DFT results

Cs2PdF6 (Fm-3m) by AM05 => atomic volume 19.7 Å3/atom [measured: volume 20.25 Å³/atom (diffraction)]
Ba2CN2O (R-3m) by r2SCAN meta-GGA => atomic volume 20.4 Å3/atom
monoclinic Bi2 La5 Lu1 O6 (Cm) by HSE06 hybrid DFT => atomic volume 21.7 Å3/atom
trigonal Al2 Cu1 Rh2 (P3m1) by HSE12s => atomic volume 14.8 Å3/atom
AuAg (P-6m2) by r2SCAN meta-GGA => atomic volume 21.4 Å3/atom
VZnAl2 (I-4m2) by WC => atomic volume 14.1 Å3/atom
ZnCdSe2 (Cmmm) by Stillinger-Weber (force field) => atomic volume 27.5 Å3/atom
NbPtAl2 (P4/mmm), +0.75% uniaxial strain along [001] by SCAN (remark: doubtful: it relaxed to a cell whose proportions differ from the given one's by over 8%) => atomic volume 15.3 Å3/atom
Cs3RbPd2Te4 (C2) by GGA-PBEsol => atomic volume 36.4 Å3/atom
trigonal Mg1 Te3 Zn2 (P-3m1) by r2SCAN meta-GGA => atomic volume 24.5 Å3/atom
monoclinic B1 Ga1 N1 Sb1 (Cm) by HSE06 hybrid DFT => atomic volume 14.9 Å3/atom
orthorhombic Ga3 In2 P3 Se3 (Pmm2) by GGA-PBEsol => atomic volume 23.8 Å3/atom
LaTaSbO (P4/nmm) by DFT-LDA => atomic volume 20.3 Å3/atom
Li2CaOSe (P4/mmm) by r2SCAN meta-GGA => atomic volume 15.5 Å3/atom
monoclinic O1 S5 Sr1 Ta2 (Cm), +2% axial strain in the [001] direction by r²SCAN+rVV10 => atomic volume 22.1 Å3/atom
RhCuAl (P-3m1) by r²SCAN-L => atomic volume 13.1 Å3/atom
orthorhombic C4 Fe1 La2 Mo3 (C222) by r2SCAN meta-GGA => atomic volume 14.7 Å3/atom
monoclinic Br4 F4 Pb3 Sn1 (Cm), -0.8% axial strain in the [010] direction by rVV10 => atomic volume 26.8 Å3/atom
tetragonal Cu1 In2 P1 Se2 (I-4m2) by sX-LDA => atomic volume 24.5 Å3/atom
tetragonal Al4 Ga1 N2 P3 (I-4m2) by DFT-LDA => atomic volume 15.4 Å3/atom
orthorhombic Ir1 Ni1 Pt1 V1 (Pmmm) by HISS (remark: doubtful) => atomic volume 13.5 Å3/atom
triclinic Ag1 Hg2 I5 (P1) by MACE-MPA-0+D3(BJ) (machine-learned potential) => atomic volume 39.0 Å3/atom
orthorhombic Au1 Ti5 (Cmmm) by GGA-PBEsol => atomic volume 16.5 Å3/atom
rhombohedral Al1 Bi1 Hg2 O6 (R3) by GGA-PBEsol => atomic volume 12.9 Å3/atom
tetragonal Hg1 K2 Se4 Sn1 (I-42m), under biaxial strain of -1.5% in the (001) plane by r²SCAN+rVV10 => atomic volume 27.5 Å3/atom [measured: unstrained Hg1 K2 Se4 Sn1 (I-42m): volume 28.27 Å³/atom (diffraction)]
orthorhombic Ga1 Ti5 (Cmmm) by MACE-MPA-0 (machine-learned potential) => atomic volume 16.7 Å3/atom
monoclinic As3 P1 Pd2 Rb4 (Pm) by GGA-PBEsol => atomic volume 29.4 Å3/atom
rhombohedral germanium phosphide (R3m) by DFT-LDA => atomic volume 20.5 Å3/atom [measured: GeP (C2/m): volume 20.75 Å³/atom (90 K, diffraction)]
rhombohedral Au2 Cd3 (R-3m) by HSE06 hybrid DFT => atomic volume 19.6 Å3/atom
rhombohedral La1 O6 Sc3 (R3) by MACE-MPA-0 (machine-learned potential) => atomic volume 13.0 Å3/atom
orthorhombic Co1 Fe5 (Cmmm) by PET-OMat-S (machine-learned potential) => atomic volume 11.5 Å3/atom
ZrSe3 (P21/m), -2% uniaxial strain along [010] by HSE06+D3(BJ) => atomic volume 22.2 Å3/atom [measured: unstrained ZrSe3 (P21/m): volume 23.74 Å³/atom (diffraction)]